- CoNi3 (space group C2/m): HSE03 (remark: doubtful: the cell isn't fully relaxed) average volume per atom 11.7 Å^3/atom
- NaCl-type tin(II) sulfide: DFT (r2SCAN) average volume per atom 24.5 Å^3/atom [measured: volume 24.39 Å³/atom (diffraction)]